{"compound": "RuTaAl2", "space_group": "I4/mmm", "system": "on the lattice of TiTaAl2", "method": "GGA-PBEsol", "density of states within about 0.2 eV of the Fermi level [states/eV per atom]": 0.974, "mean Fermi velocity [10⁵ m/s]": 4.043, "Drude plasma energy (mean over directions) [eV]": 5.539, "Drude plasma energy (in the basal plane) [eV]": 5.427, "Drude plasma energy (along c) [eV]": 5.756, "resistivity times mean free path, ρλ (mean over directions) [10⁻¹⁶ Ω m²]": 7.486}
{"compound": "B2 AlNi", "method": "GGA-PBEsol", "bulk modulus [GPa]": 174, "experimental value": "bulk modulus 166 GPa"}
{"compound": "TiSiC2", "space_group": "R3m", "system": "biaxially strained by +1% in the (0001) plane", "method": "GGA-PBEsol", "remark": "without LO-TO splitting", "highest zone-center phonon frequency [cm-1]": 745}
{"compound": "α-BeSO4", "method": "GGA-PBEsol", "shear modulus (Hill average) [GPa]": 33.32, "Young's modulus (Hill average) [GPa]": 74.02, "elastic constant C11 [GPa]": 80.99, "elastic constant C12 [GPa]": -22.35, "elastic constant C13 [GPa]": 24.89}
{"compound": "ZrTe", "space_group": "P-6m2", "method": "GGA-PBEsol", "lattice constant a [Å]": 3.736, "lattice constant c [Å]": 3.854, "density [g/cm³]": 7.799, "mean distance to the nearest neighbour [Å]": 2.893, "experimental value": "a = 3.763, c = 3.862 Å (diffraction)"}
{"compound": "SnZnLu", "space_group": "F-43m", "method": "LDA", "volume [Å³/atom]": 21}
{"compound": "ordered Sc0.5Ga0.5N", "space_group": "R-3m", "system": "biaxially strained by -0.5% in the (0001) plane", "method": "GGA-PBEsol", "shear modulus (Hill average) [GPa]": 110.5, "Young's modulus (Hill average) [GPa]": 285.2, "elastic constant C11 [GPa]": 443.6, "elastic constant C12 [GPa]": 144.4, "elastic constant C13 [GPa]": 107.1}
{"compound": "AlBN2", "space_group": "R3m", "system": "biaxially strained by +3% in the (0001) plane", "method": "GGA-PBEsol", "shear modulus (Hill average) [GPa]": 110.3, "Young's modulus (Hill average) [GPa]": 281.5, "elastic constant C11 [GPa]": 313.8, "elastic constant C12 [GPa]": 178.1, "elastic constant C13 [GPa]": 78.36}
{"compound": "Al2MgGeN4", "space_group": "I-4", "method": "GGA-PBEsol", "long-wavelength refractive index (mean over directions)": 2.215, "birefringence (extraordinary less ordinary index)": -0.013}
{"compound": "zinc-blende GaAs", "space_group": "F-43m", "system": "uniaxial [001] strain of +1.5%", "method": "GGA-PBEsol", "remark": "without LO-TO splitting", "highest zone-center phonon frequency [cm-1]": 266, "experimental value": "unstrained GaAs (F-43m): highest zone-centre phonon 269.1 cm⁻¹ (polycrystal, 295 K, micro-Raman)"}
{"compound": "AlIn2N3", "space_group": "P-3m1", "method": "LDA", "theoretical smallest direct gap [eV]": 1.446}
{"compound": "chalcopyrite InLiTe2", "space_group": "I-42d", "method": "GGA-PBEsol", "density [g/cm³]": 4.826, "mean distance to the nearest neighbour [Å]": 2.746, "lattice constant a [Å]": 6.419, "lattice constant c [Å]": 12.59, "mean distance from the In site to its 4 nearest neighbours [Å]": 2.796, "experimental value": "density 4.87 g/cm³ (tetragonal), a = 6.418, c = 12.498 Å (chalcopyrite)"}
{"compound": "Mo2SiP", "space_group": "P-6m2", "method": "GGA-PBEsol", "density [g/cm³]": 7.271, "mean distance to the nearest neighbour [Å]": 2.445, "lattice constant a [Å]": 3.160, "lattice constant c [Å]": 6.626, "mean distance from the Si site to its 6 nearest neighbours [Å]": 2.503}
{"compound": "rhombohedral CuScO2", "method": "PET-OMAD-S+D3(BJ) (machine-learned potential)", "volume [Å³/atom]": 12, "experimental value": "volume 12.75 Å³/atom (diffraction)"}
{"compound": "2H-SiC", "space_group": "P6_3mc", "system": "biaxially strained by +3% in the (0001) plane", "method": "EDIP (force field)", "volume [Å³/atom]": 11, "experimental value": "unstrained SiC (P63mc): volume 10.34 Å³/atom (diffraction)"}
{"compound": "rock-salt ScP", "system": "under 16 GPa pressure", "method": "r²SCAN", "electron-phonon coupling constant λ": 0.101, "electrons' mean free path at 300 K [nm]": 42.73}
{"compound": "cubic BN", "method": "GGA-PBEsol", "volume [Å³/atom]": 6, "experimental value": "volume 5.91 Å³/atom (diffraction)"}
{"compound": "marcasite RuP2", "method": "PET-MAD-S 1.6 (machine-learned potential)", "volume [Å³/atom]": 15, "experimental value": "volume 14.42 Å³/atom (diffraction)"}
{"compound": "D022 NbAl3", "space_group": "I4/mmm", "method": "r²SCAN", "volume [Å³/atom]": 16}
{"compound": "CaCu5-type LaCu5", "space_group": "P6/mmm", "method": "PET-OMat-S (machine-learned potential)", "formation energy [eV/atom]": -0.2, "experimental value": "formation enthalpy -75.7 kJ/mol (298 K)"}
{"compound": "Mg2Si", "space_group": "Fm-3m", "method": "PBEsol+D3(BJ)", "lowest optical phonon at the zone centre (negative if imaginary) [cm⁻¹]": 289.7}
{"compound": "AlAg2Sc", "space_group": "Fm-3m", "method": "GGA-PBEsol", "bulk modulus [GPa]": 107}
{"compound": "AuCs", "space_group": "Pm-3m", "system": "biaxially strained by +0.5% in the (001) plane", "method": "PET-OMat-S (machine-learned potential)", "energy relative to the unstrained cell [meV/atom]": 0.144, "mean in-plane stress, positive in tension [GPa]": 0.109}
{"compound": "hexagonal La2O2S", "method": "vdW-DF-cx", "volume [Å³/atom]": 19, "experimental value": "volume 19.70 Å³/atom (diffraction)"}